CoAg2Al3 in P3m1, Cd_Al center (site 3 of 3), 1-in-12 replacement
functional: PBE
length of lattice vector a: 2.904 Å
lattice parameter c: 12.92 Å
mean dopant-site bond length (CN = 3): 2.657 Å
volume change per atom: 1.853 %

HfZrSi2O8 in I-4m2
functional: PBEsol
length of lattice vector a: 6.608 Å
lattice parameter c: 5.986 Å

Ba2AgSb in Fm-3m
functional: PBEsol
length of lattice vector a: 8.208 Å

WMoTe4 in P2_1/m, Sb_Te center (site 1 of 4), 12.5% Sb doping
functional: PBE+D3(BJ)
length of lattice vector a: 6.377 Å
unit-cell edge length b: 3.457 Å
lattice parameter c: 13.08 Å
mean dopant-site bond length (CN = 3): 2.829 Å
volume change per atom: -1.193 %

2H-barium manganite in P6_3/mmc
functional: PBEsol
remark: not the ground state
length of lattice vector a: 5.657 Å
lattice parameter c: 4.853 Å
D_calc: 5.933 g/cm³
⟨dNN⟩: 2.086 Å
average bond length from Ba to its 12 closest atoms: 2.929 Å
lab value: a = 5.7, c = 4.816 Å (295 K, powder X-ray diffraction); BaMnO3 (β, hexagonal, P63/mmc): density = 6.07 g/cm³ (pycnometry)

MgH2O2, Cd substituting for Mg in a sheet, 1 in 7
functional: PBEsol
length of lattice vector a: 3.191 Å
thickness between the outermost atoms: 4.074 Å
mean dopant-site bond length (CN = 6): 2.286 Å
change in the in-plane area per atom: 3.416 %

rutile SnO2 in P42/mnm, P substituting for O, under +2% of biaxial strain in the (001) plane, 1 in 16
functional: PBEsol
length of lattice vector a: 4.857 Å
lattice parameter c: 3.273 Å
mean dopant-site bond length (CN = 3): 2.392 Å
volume change per atom: 2.946 %

Bi4S3Se3 in Pm, In_Bi center (site 7 of 8), 1-in-16 replacement
functional: rVV10
length of lattice vector a: 11.38 Å
unit-cell edge length b: 4.133 Å
lattice parameter c: 11.85 Å
mean dopant-site bond length (CN = 7): 3.107 Å
volume change per atom: 0.328 %

Ga2AlAsSb2 in Cmc2_1, Te_Sb center (next to 2 Al and 2 Ga), 25% Te doping
functional: PBEsol
length of lattice vector a: 4.268 Å
unit-cell edge length b: 22.22 Å
lattice parameter c: 6.862 Å
mean dopant-site bond length (CN = 4): 2.739 Å
volume change per atom: 1.354 %

Ge2BiSbTe5 in R3m
functional: r²SCAN+rVV10
length of lattice vector a: 4.240 Å
lattice parameter c: 53.98 Å

Sr3Ti2SnO9 in P4/mmm
functional: PBE
length of lattice vector a: 4.003 Å
lattice parameter c: 11.96 Å

aluminum thiophosphate (AlPS4) in I-4
functional: r²SCAN
length of lattice vector a: 5.590 Å
lattice parameter c: 8.709 Å